Ga₇AlSe₈ in #156, Se_Ga× defect (site 6 of 7), 48-atom cell; DD-RSH-CAM (remark: doubtful: the run may have ended in a false, metastable or unconverged electronic or spin state); calculated maximum bandgap in the neighbourhood of the Fermi energy 0.908 eV; calculated ε(lowest unoccupied) − ε(highest occupied) 0.000 eV; net spin magnetization integrated over the cell 0.500 Bohr magnetons; largest local magnetic moment (spin contribution) 0.222 Bohr magnetons
ZrS3 in P21/m, Sn substituting for Zr, 1 in 8; r2SCAN+D3(BJ); calculated maximum bandgap in the neighbourhood of the Fermi energy 1.116 eV; calculated ε(lowest unoccupied) − ε(highest occupied) 1.116 eV; vs lab value: undoped ZrS3 (P21/m): band gap = 1.91 eV
RbKSc2S4 in P-6m2, neutral S vacancy (site 1 of 2), 32-atom cell; PBE0; calculated maximum bandgap in the neighbourhood of the Fermi energy 2.305 eV; net spin magnetization integrated over the cell 0.000 Bohr magnetons; largest local magnetic moment (spin contribution) 0.001 Bohr magnetons
InAlP2 in Cm, neutral P-on-In antisite (site 1 of 3), 36-atom cell; GW (G0W0@r2SCAN) (remark: doubtful); calculated maximum bandgap in the neighbourhood of the Fermi energy 1.049 eV; vs lab value: Al0.5In0.5P (alloy, F-43m): smallest direct gap = 2.61 eV (film, 6e+17 carriers per cm³, p-type cladding layer in laser structure, photoreflectance)
HgZn₂Te₃ in #8; HSE; calculated maximum bandgap in the neighbourhood of the Fermi energy 1.290 eV; calculated ε(lowest unoccupied) − ε(highest occupied) 1.290 eV
Sr₂SnO₄ in #138, C_O defect (site 1 of 3), 1 in 16; r2SCANh; calculated maximum bandgap in the neighbourhood of the Fermi energy 1.750 eV; calculated ε(lowest unoccupied) − ε(highest occupied) 1.750 eV; net spin magnetization integrated over the cell 2 Bohr magnetons; largest local magnetic moment (spin contribution) 1.242 Bohr magnetons; vs lab value: undoped Sr2SnO4 (Cmce): optical gap = 4.6 eV (roughly, at an unstated temperature, by optical absorption)
HfSnGe₂O₈ in #44, Hf_Ge× defect (site 1 of 2), 36-atom cell; HSE12s+SOC; calculated maximum bandgap in the neighbourhood of the Fermi energy 4.395 eV; calculated ε(lowest unoccupied) − ε(highest occupied) 4.395 eV
SiP in #164, Sn_Si defect, 1 in 18; HSE06+D3(BJ); calculated maximum bandgap in the neighbourhood of the Fermi energy 0.965 eV; calculated ε(lowest unoccupied) − ε(highest occupied) 0.965 eV; vs lab value: undoped SiP (Cmc21): band gap = 1.71 eV
RbAgO₂ in #63, P_O defect, 1 in 16; HSE; calculated maximum bandgap in the neighbourhood of the Fermi energy 2.208 eV; calculated ε(lowest unoccupied) − ε(highest occupied) 2.208 eV; net spin magnetization integrated over the cell 1 Bohr magnetons; largest local magnetic moment (spin contribution) 0.478 Bohr magnetons
K₂NaAg₃C₆N₆ in #162; GW (G0W0@PBEsol); calculated maximum bandgap in the neighbourhood of the Fermi energy 4.395 eV; calculated ε(lowest unoccupied) − ε(highest occupied) 4.395 eV
CuCNS in P63mc, Pb substituting for Cu, 1 in 8; r²SCAN; calculated maximum bandgap in the neighbourhood of the Fermi energy 0.901 eV; calculated ε(lowest unoccupied) − ε(highest occupied) 0.744 eV; vs lab value: undoped CuCNS (P63mc): band gap = 3.6 eV
In₅Al₂SiSb₆ in #1, far pair; SCAN+rVV10; calculated maximum bandgap in the neighbourhood of the Fermi energy 0.335 eV; calculated ε(lowest unoccupied) − ε(highest occupied) 0.000 eV